Calculated properties

DFT-PBE run on double perovskite WMgBa₂O₆ finished: shear modulus = 72.5 GPa, modulus of elasticity in tension = 182 GPa
DFT (r2SCAN) run on potassium cobalt scandium sulfide (KCo₂ScS₄) (P3̄m1) finished: crystal density = 3.32 g cm⁻³, E_hull (compound itself excluded from the hull) = 60 meV atom⁻¹, cohesive energy Ec = 4.48 eV per atom
r2SCAN+U run on CoCs₅Cl₄F₄ (P4/mmm) finished: mean atomic volume = 27 Å^3/atom
DFT-PBE run on K-Au-In compound K₃Au₅In (Imma) finished: total magnetic moment per atom = 0.0 Bohr magnetons per atom
DFT (r2SCAN) run on strontium cerium oxide (Sr₂CeO₄) (Pbam) finished: electronic dielectric permittivity εel (r2SCAN meta-GGA) = 4.08
r2SCAN+U run on FeB₂O₄ (C222₁) finished: mean atomic volume = 9 Å^3/atom
DFT (r2SCAN) run on Ba₂AuP₂O₈ (C2/m) finished: ΔEf = -2.5 eV per atom
r2SCAN+U run on manganese oxide (MnO₂) (R3̄m) finished: mean atomic volume = 11 Å^3/atom; vs measured: MnO2 (P42/mnm): volume 9.26 Å³/atom (diffraction)
r2SCAN+rVV10 run on Rb2HgNiCl6 (Fm-3m) finished: crystal density = 4.22 g cm⁻³, cohesive energy Ec = 3.04 eV per atom
DFT-PBE run on cesium mercury arsenide (Cs₄HgAs₂) (R3̄m) finished: total magnetic moment per atom = 0.0 Bohr magnetons per atom
r2SCAN+D4 run on mercury zinc chloride (Hg₃ZnCl₄) (C2/m) finished: ΔEf = -0.9 eV per atom
hybrid DFT (HSE06) run on cesium tin sulfide (Cs₄Sn₂S₅) (Cm) finished: theoretical minimum direct energy gap = 3.23 eV